{"compound": "Ni₂CuZn₅", "space_group": "I4/mmm, #139", "method": "DFT (PBEsol)", "volume [Å³ per atom]": 12.1}
{"compound": "LuMgNO", "space_group": "P4/mmm, #123", "method": "DFT (r2SCAN)", "volume [Å³ per atom]": 11.9}
{"compound": "LaRh₂Si₂N", "space_group": "I4/mmm, #139", "system": "+3% biaxial strain parallel to (100)", "method": "DFT (PBEsol)", "volume [Å³ per atom]": 16.0}
{"compound": "Ga₃BN₃P", "space_group": "P3m1, #156", "method": "DFT (PBEsol)", "volume [Å³ per atom]": 11.5}
{"compound": "Li₂ScBO₄", "space_group": "I-4, #82", "method": "optPBE-vdW", "volume [Å³ per atom]": 9.9}
{"compound": "tetragonal scheelite bismuth orthovanadate", "method": "PET-MAD-S 1.6 (machine-learned potential)", "volume [Å³ per atom]": 12.7, "lab value": "BiVO4 (Pbcn): volume = 13.51 Å³/atom (diffraction)"}
{"compound": "L12 Ag₃In", "method": "WC", "volume [Å³ per atom]": 17.8, "lab value": "volume = 17.79 Å³/atom (diffraction)"}
{"compound": "wurtzite cadmium(II) sulfide", "space_group": "P6₃mc, #186", "method": "DFT (PBEsol)", "volume [Å³ per atom]": 24.7, "lab value": "volume = 25.12 Å³/atom (diffraction)"}
{"compound": "HfPtPd₂", "space_group": "P4/mmm, #123", "method": "DFT (LDA)", "volume [Å³ per atom]": 15.2}
{"compound": "CuGeNO", "space_group": "Pmmn, #59", "method": "r2SCANh+SOC", "volume [Å³ per atom]": 10.2}
{"compound": "α-arsenic(III) telluride", "space_group": "C2/m, #12", "system": "uniaxially strained by -3% along [001]", "method": "DFT (LDA)", "volume [Å³ per atom]": 26.2, "lab value": "unstrained As2Te3 (C2/m): volume = 28.35 Å³/atom (300 K, diffraction)"}
{"compound": "Sc₂Al₃Ge", "space_group": "R-3m, #166", "method": "MACE-MPA-0 (machine-learned potential)", "volume [Å³ per atom]": 18.1}